r2SCAN+rVV10 gives Tl2GeI4 (Pbam, orthorhombic) a calculated least direct gap of 2.48 eV.
hybrid DFT (HSE06) predicts that Tl3ScCl6 (Fm-3m, cubic) has a calculated least direct gap of 3.90 eV.
hybrid DFT (HSE06) predicts that CuScS2 (P3m1, trigonal) has a calculated least direct gap of 2.68 eV. When it is measured, the smallest direct gap is 2.3 eV (optical absorption).
hybrid DFT (HSE06) gives Ta2Pt2GaAl (P-4m2, tetragonal) a calculated least direct gap of 1.29 eV, a density of 12.94 g/cm³ and an energy above competing phases of 25 meV/atom.
hybrid DFT (HSE06) predicts that Sr3TiNb2O10 (Cmcm, orthorhombic) has a calculated least direct gap of 3.27 eV.
hybrid DFT (HSE06) predicts that SrSn2P2 (P-3m1, trigonal) has a calculated least direct gap of 0.68 eV and a density of 4.63 g/cm³.
DFT (r2SCAN) predicts that RbSbO2 (C2/c, monoclinic) has a calculated least direct gap of 2.57 eV.
hybrid DFT (HSE06) gives RbBi2Br7 (P-1, triclinic) a calculated least direct gap of 3.74 eV and a calculated band gap with spin-orbit coupling of 2.88 eV.
hybrid DFT (HSE06) gives 2H-tungsten diselenide a calculated least direct gap of 1.93 eV. Experiment gives it a smallest direct gap of 1.62 eV (300 K, piezoreflectance).
hybrid DFT (HSE06) predicts that Pb2SnCl6 (Pnma, orthorhombic) has a calculated least direct gap of 4.38 eV.
DFT (r2SCAN) predicts that Li2CaHfF8 (I-4, tetragonal) has a calculated least direct gap of 7.85 eV.
hybrid DFT (HSE06) gives CsAsSe2 (C2/m, monoclinic) a calculated least direct gap of 2.28 eV and a density of 3.13 g/cm³.
hybrid DFT (HSE06) predicts that Bi2S2AtI (Pmm2, orthorhombic) has a calculated least direct gap of 1.87 eV.
hybrid DFT (HSE06) predicts that LiBe3GaS5 (P1, triclinic) has a calculated least direct gap of 4.63 eV.
hybrid DFT (HSE06) predicts that BaInGeH (P3m1, trigonal) has a calculated least direct gap of 0.86 eV.
DFT (r2SCAN) predicts that CsWAsO6 (P3, trigonal) has a calculated least direct gap of 2.37 eV.